Simulation summary

According to LDA, K2SiF6 [Fm-3m] (-1% biaxial strain in the (111) plane) has a strain-induced change in total energy of 0.875 meV atom⁻¹ and an average in-plane stress (tensile positive) of -0.589 GPa.
At the PBEsol level, monoclinic Al2 C1 O1 Zr6 [C2/m, no. 12] shows a shortest center-to-vertex distance in the C coordination polyhedron of 2.274 Å and a longest C–X distance (X = first-shell neighbor) of 2.278 Å.
According to revTPSS, orthorhombic C3 Ge3 Sn4 [Imm2, no. 44] (remark: doubtful: it includes the strain energy of another functional's geometry) has a formation energy per atom of 0.57 eV/atom.
At the HSE06@PBE level, monoclinic potassium hexabromostannate (ε$_{biax}$ = -1.5% in the (001) plane, all other strains zero) shows a computed energy band gap of 2.81 eV.
At the PBEsol level, tetragonal tin dioxide [I4$_{1}$/amd, no. 141] (using the TiO$_{2}$ cell parameters) (remark: without LO-TO splitting) shows a highest optical phonon frequency at Γ of 987 cm-1. In experiments on unstrained SnO2 (rutile, P42/mnm), the highest zone-centre phonon is 776 cm⁻¹ (single crystal, B2g, Raman).
At the r²SCAN level, HgAl3 [P-6m2] shows a wavenumber of the lowest-lying optical phonon at the Brillouin zone centre (negative if imaginary) of 34.87 cm-1.
At the PET-OMat-S (machine-learned potential) level, trigonal Mo2 Nb1 [P-3m1, no. 164] shows a formation energy per atom of -0.07 eV/atom.
At the PBE+D3(BJ) level, hexagonal Ga1 Se1 Te1 Tl1 [P-6m2, no. 187] shows a wavenumber of the lowest-lying optical phonon at the Brillouin zone centre (negative if imaginary) of 15.81 cm-1.
At the rSCAN level, hexagonal Re1 Se1 Te1 [P-6m2, no. 187] shows a DOS near E$_{F}$ (about ±0.2 eV) of 0.919 states/eV per atom.
At the LDA level, monoclinic Al1 Hf3 Nb1 Si3 [Pm, no. 6] shows a formation energy per atom of -0.76 eV/atom.
At the r²SCAN level, monoclinic silicon carbide [Cm, no. 8] shows a DOS near E$_{F}$ (about ±0.2 eV) of 0.144 states/eV per atom.
According to PBEsol, ScLuO3 [P3m1] has a θ$_{D}$ from elastic constants of 338.1 K.
According to PBEsol, orthorhombic Ba1 Fe2 I2 P2 [Immm, no. 71] has a net spin moment of 0.34 μ_B/atom.
According to HSE06@PBE, spinel tin nitride has a computed minimum vertical band gap of 1.199 eV. In the lab, it shows a band gap of 1.55 eV (γ, spinel).
At the PBE level, BaCuP [P63/mmc] (+1% uniaxial strain along [0001]) shows a DOS near E$_{F}$ (about ±0.2 eV) of 0.225 states/eV per atom.
At the EAM (force field) level, trigonal Co1 Ni1 Pd1 [P3m1, no. 156] ((11-20) biaxial strain, ε = -1.5%) shows a strain-induced change in total energy of 4.711 meV atom⁻¹ and an average in-plane stress (tensile positive) of -4.041 GPa.
According to HSE06@PBE, trigonal Al1 Ga2 In1 O6 [P-3m1, no. 164] (remark: doubtful: the step to a band edge, which was taken from another method's bands, may not hold here) has a computed energy band gap of 3.55 eV.
According to RPBE, rhombohedral Ge4 Mo1 Ti3 [R3, no. 146] (using the MoMn$_{3}$Ge$_{4}$ cell parameters) has a computed energy band gap of 0.00 eV.
According to PBEsol, 4H-Ge [P63/mmc] (+3% biaxial strain in the (0001) plane, other dimensions held) has a strain-induced change in total energy of 20.47 meV atom⁻¹ and an average in-plane stress (tensile positive) of 4.442 GPa.
According to RPBE, Sb2Hf2O7 [Fd-3m] has an effective mass of electrons of 0.49 mₑ.
According to PET-OMat-S (machine-learned potential), monoclinic Al1 As3 Ga1 In2 P1 [Cm, no. 8] ((001) biaxial strain, ε = +2.4%) has a strain-induced change in total energy of 9.354 meV atom⁻¹ and an average in-plane stress (tensile positive) of 2.374 GPa.
According to PBEsol, CoIn2 [C2/c] has a lattice parameter a of 5.147 Å, a cell parameter along the b axis of 9.362 Å, a cell length c of 9.139 Å, a ρ of 9.066 g/cm3, a mean nearest-neighbour distance of 2.643 Å and an interaxial angle β in the conventional cell of 106.2 °. Experimentally, CoIn2 (C2/c) has a = 9.337, b = 5.269, c = 10.008 Å (X-ray diffraction, on the paper's own axes). Experimentally, CoIn2 (CuMg2 type, Fddd) has a density of 8.68 g/cm³.
At the PBE level, wurtzite gallium phosphide [P6$_{3}$mc, no. 186] (-1.2% uniaxial strain parallel to [11-20]) shows a lattice parameter a of 3.880 Å, a cell length c of 6.404 Å, a ρ of 4.036 g/cm3, a mean nearest-neighbour distance of 2.372 Å, a shortest center-to-vertex distance in the P coordination polyhedron of 2.372 Å and a longest P–X distance (X = first-shell neighbor) of 2.391 Å. In experiments on GaP (P63mc), a = 3.839, c = 6.34 Å (nanostructure, powder X-ray diffraction). In experiments on unstrained GaP (F-43m), the density is 4.1297 g/cm³ (single crystal, 300 K).
According to BLYP, orthorhombic La3 Sc1 [Imm2, no. 44] (-1.2% uniaxial strain parallel to [010]) has an average electron speed at the Fermi level of 1.916 10⁵ m/s, a strain-induced change in total energy of 0.923 meV atom⁻¹ and a σ$_{uniaxial}$ (tensile > 0) of -0.605 GPa.